DFT results

LiCrP2S6 (P2/c, #13) / PBE / ΔE_f: -0.58 eV/atom
scandium aluminum nitride Sc3Al2N4 (P3m1, #156) / r2SCAN / incompressibility: 167 GPa
PtSbSe (P213) / r2SCAN / cell volume per atom: 21.8 Å3/atom
lithium osmium vanadium oxide Li2OsVO6 (R3, #146) / r2SCAN+U / cell volume per atom: 9.5 Å3/atom
potassium copper titanium sulfide KCuTi2S4 (R-3m, #166), spin polarization neglected / r2SCAN / cell volume per atom: 17.7 Å3/atom
ICl7 (P1, #1) / rVV10 / cell volume per atom: 29.1 Å3/atom
Ni5O4(AsO4)2 (C2/m, #12) / r2SCAN / cell volume per atom: 10.5 Å3/atom
cesium hexafluorosilicate (P63mc, #186) / DD-r2SCANH with spin-orbit coupling / calculated VBM–CBM gap: 13.14 eV
Li5O(BO3) (P1) / r2SCAN / ρ_calc: 2.02 g/cc / E_hull (compound itself excluded from the hull): 90 meV/atom / cohesion energy: 4.74 eV/atom
Bi2VO5 (I4mm) / r2SCAN+rVV10 / largest site-resolved magnetic moment: 0.68 μ_B / saturation magnetic polarisation J_s: 0.00 T / energy change from FM to the most stable non-FM ordering: -30.9 meV per magnetic atom
huebnerite manganese tungstate / r2SCAN / cell volume per atom: 11.4 Å3/atom [observed: volume = 11.50 Å³/atom (diffraction)]
lithium rhodium niobium oxide LiRh3NbO8 (R-3m, #166) / r2SCAN (remark: the magnetic order is undecided) / net magnetization: 0.08 Bohr magnetons per atom
CsKNaAs (F-43m) / r2SCAN / ρ_calc: 3.51 g/cc / cohesion energy: 1.80 eV/atom
Tl2TiS3 (P21/m) / r2SCAN+rVV10 / ρ_calc: 6.59 g/cc / E_hull (compound itself excluded from the hull): 2 meV/atom / cohesion energy: 4.14 eV/atom
NaAgI2 (I41/amd) / DD-RSH-CAM with spin-orbit coupling / calculated energy by which the lowest direct gap exceeds the band gap with the DD-RSH-CAM functional: 0.45 eV
VMnOsGe (F-43m) / r2SCAN / largest site-resolved magnetic moment: 3.11 μ_B / saturation magnetic polarisation J_s: 0.10 T / spin polarization ratio at the Fermi energy (absolute value): 16 %
erbium tungsten silicide ErWSi3 (P63/mmc, #194) / r2SCAN (remark: 4f moments left out) / net magnetization: 0.00 Bohr magnetons per atom
Ba3AlO (Pm-3m) / r2SCAN+rVV10 / net magnetization: 0.15 Bohr magnetons per atom
cesium rubidium manganese fluoride Cs2RbMn2F9 (C2, #5) / r2SCAN+U+rVV10 / cell volume per atom: 17.2 Å3/atom
intermetallic PtZnGa (F-43m, #216) / r2SCAN / ρ_calc: 10.61 g/cc / E_hull (compound itself excluded from the hull): 35 meV/atom / cohesion energy: 3.87 eV/atom / electronic density of states at the Fermi level N(E_F): 0.37 per eV per atom
cesium thallium fluoride CsTl4F5 (R-3m, #166) / HSE06 / calculated direct gap E_g^dir: 3.49 eV
strontium thorium fluoride SrThF6 (P-6m2, #187) / PBE0 / cell volume per atom: 13.9 Å3/atom
Sc2ZnSi2 (P4/mbm) / PBE / net magnetization: 0.00 Bohr magnetons per atom
cobalt oxyfluoride (P42/m, #84) / r2SCAN+U / ρ_calc: 5.02 g/cc